{"compound": "Pb5S2Se2Te", "space_group": "C2/m", "method": "r²SCAN", "volume [Å³ per atom]": 29.5}
{"compound": "CuLi₈", "space_group": "I4/mmm", "method": "r²SCAN", "density of states within about 0.2 eV of the Fermi level [states/eV per atom]": 0.434}
{"compound": "Ag₅Ga₃", "space_group": "C2/m", "method": "PET-OMat-S (machine-learned potential)", "volume [Å³ per atom]": 17.7}
{"compound": "ordered W₀.₇₅Mo₀.₂₅O₃", "space_group": "I4mm", "system": "at 3 GPa", "method": "GW (G0W0@HSE06)", "calculated band gap [eV]": 1.45}
{"compound": "SnCd4Se4Te", "space_group": "R3m", "system": "+0.8% biaxial strain in the (0001) plane", "method": "r²SCAN", "lattice constant a [Å]": 4.152, "lattice constant c [Å]": 50.13, "density [g/cm³]": 6.736, "mean distance to the nearest neighbour [Å]": 2.890, "shortest distance from Se to its first shell of neighbours [Å]": 2.837, "longest distance from Se to its first shell of neighbours [Å]": 2.974}
{"compound": "SiC2N4", "space_group": "Pn-3m", "system": "+3.6% biaxial strain in the (111) plane", "method": "TASK", "onset of strong absorption (10 per μm) [eV]": 5.615, "reflectance at 589 nm [%]": 5.426, "refractive index at 589 nm": 1.607, "extinction coefficient at 589 nm": 0.000, "refractive index at 193 nm": 1.929, "extinction coefficient at 193 nm": 1.289}
{"compound": "ordered In₂Se₀.₅S₀.₅", "space_group": "R3̄m", "system": "at 2 GPa", "method": "r2SCAN+SOC", "density of states within about 0.4 eV of the Fermi level [states/eV per atom]": 0.321}
{"compound": "Au₆MnTa", "space_group": "C2/m", "method": "r²SCAN", "mean distance from the Ta site to its 12 nearest neighbours [Å]": 2.887}
{"compound": "B₃GaN₂P₂", "system": "two-dimensional (2D) nanosheet", "method": "vdW-DF3-opt2", "remark": "doubtful", "ionization potential [eV]": 5.38}
{"compound": "Ge₂H₂S₃", "space_group": "R3̄", "system": "-0.75% biaxial strain in the (0001) plane", "method": "evGW@r2SCAN", "calculated smallest direct gap [eV]": 5.322}
{"compound": "bromoform (CHBr₃)", "space_group": "P6₃", "system": "at 4 GPa", "method": "mBEEF", "mean electron mass [electron masses]": 1.99}
{"compound": "HgGeBi2", "space_group": "I-42d", "system": "+0.8% uniaxial strain along [110]", "method": "r²SCAN", "density of states within about 0.2 eV of the Fermi level [states/eV per atom]": 0.148, "energy relative to the unstrained cell [meV/atom]": 0.245, "uniaxial stress, positive in tension [GPa]": 0.305}
{"compound": "gamma-lithium orthophosphate", "method": "r²SCAN", "lattice constant a [Å]": 10.44, "lattice constant b [Å]": 6.092, "lattice constant c [Å]": 4.906, "density [g/cm³]": 2.464, "mean distance to the nearest neighbour [Å]": 1.684, "observed": "a = 10.53, b = 6.12, c = 4.93 Å (diffraction, on the paper's own axes), density 2.45 g/cm³ (orthorhombic (S1_2))"}
{"compound": "B₄N₅Sb", "space_group": "I4̄", "method": "LDA", "calculated smallest direct gap [eV]": 0.660}
{"compound": "Al₅PdY", "space_group": "P4/mmm", "method": "rVV10", "lowest optical phonon at the zone centre (negative if imaginary) [cm⁻¹]": 126.6}
{"compound": "C₃Ge₄PbSi₆", "space_group": "R3m", "method": "GGA-PBEsol", "density of states within about 0.4 eV of the Fermi level [states/eV per atom]": 0.126}
{"compound": "Ba₂NiPdSb₂", "space_group": "P6̄m2", "system": "+1.2% biaxial strain in the (0001) plane", "method": "HISS", "calculated band gap [eV]": 0.00}
{"compound": "Au₈BiIn₂", "space_group": "P1̄", "method": "MACE-MPA-0 (machine-learned potential)", "remark": "doubtful; without LO-TO splitting", "top optical phonon [cm⁻¹]": 130}
{"compound": "GeNiO₃", "space_group": "R32", "system": "R32 order with 88% unlike pairs", "method": "rigid-ion Morse (force field)", "remark": "not the ground state", "bulk modulus [GPa]": 233}
{"compound": "ordered ZrV₃Si₀.₅Ge₁.₅", "space_group": "C2", "method": "GGA-PBEsol", "volume [Å³ per atom]": 15.0}
{"compound": "tungstia", "space_group": "R3̄c", "method": "GW (G0W0@HSE06)", "calculated band gap [eV]": 1.92, "observed": "WO3 (P21/c): band gap 2.8 eV (n-type)"}
{"compound": "cesium hexafluorobromate(V)", "space_group": "R3̄m", "method": "SevenNet-l3i5 (machine-learned potential)", "energy of formation [eV per atom]": -1.60}
{"compound": "Sc4N2Te3", "space_group": "Pnma", "method": "HSE", "longest distance from Sc to its first shell of neighbours [Å]": 2.107}
{"compound": "K₂N₄TiW", "space_group": "I4̄", "method": "GGA-PBEsol", "energy of formation [eV per atom]": -0.86}
{"compound": "Ti2VSn", "space_group": "Cmcm", "method": "MACE-MPA-0 (machine-learned potential)", "remark": "without LO-TO splitting", "top optical phonon [cm⁻¹]": 229}
{"compound": "Al₂NiPt", "space_group": "P4/mmm", "system": "+1.5% shear strain between [100] and [001]", "method": "r²SCAN", "calculated band gap [eV]": 0.00}
{"compound": "Cd₂Se₂TeZn", "space_group": "I4̄m2", "method": "GGA-PBEsol", "lattice constant a [Å]": 4.285, "lattice constant c [Å]": 18.29, "density [g/cm³]": 5.694, "mean distance to the nearest neighbour [Å]": 2.587}
{"compound": "CSe2", "space_group": "Pnma", "system": "at 2 GPa", "method": "HSE06+D3", "lattice constant a [Å]": 8.549, "lattice constant b [Å]": 6.442, "lattice constant c [Å]": 5.629, "density [g/cm³]": 3.642, "mean distance to the nearest neighbour [Å]": 1.686, "shortest distance from C to its first shell of neighbours [Å]": 1.686}
{"compound": "Co₃CuNi₄", "space_group": "Cm", "system": "-3% biaxial strain in the (001) plane", "method": "GGA-PBEsol", "density of states within about 0.2 eV of the Fermi level [states/eV per atom]": 1.113, "spin polarisation near the Fermi level [%]": -70.96, "largest spin moment on one atom [μB]": 1.696, "energy relative to the unstrained cell [meV/atom]": 29.45, "mean in-plane stress, positive in tension [GPa]": -15.78}
{"compound": "MoCu8", "space_group": "I4/mmm", "method": "HSE", "density of states within about 0.2 eV of the Fermi level [states/eV per atom]": 0.349}
{"compound": "Ru₈W", "space_group": "I4/mmm", "method": "PET-OMat-S (machine-learned potential)", "shear modulus (Hill average) [GPa]": 150.1, "Young's modulus (Hill average) [GPa]": 383.7, "elastic constant C11 [GPa]": 529.4, "elastic constant C12 [GPa]": 108.5, "elastic constant C13 [GPa]": 227.2, "elastic constant C33 [GPa]": 405.6}
{"compound": "CrRu₅Si₄", "space_group": "P4/mmm", "method": "PET-OMat-S (machine-learned potential)", "remark": "not the ground state", "elastic constant C44 [GPa]": 97.50, "Poisson's ratio (Hill average)": 0.289, "longitudinal speed of sound in a polycrystal [km/s]": 6.704, "transverse speed of sound in a polycrystal [km/s]": 3.653, "elastic Debye temperature [K]": 519.6}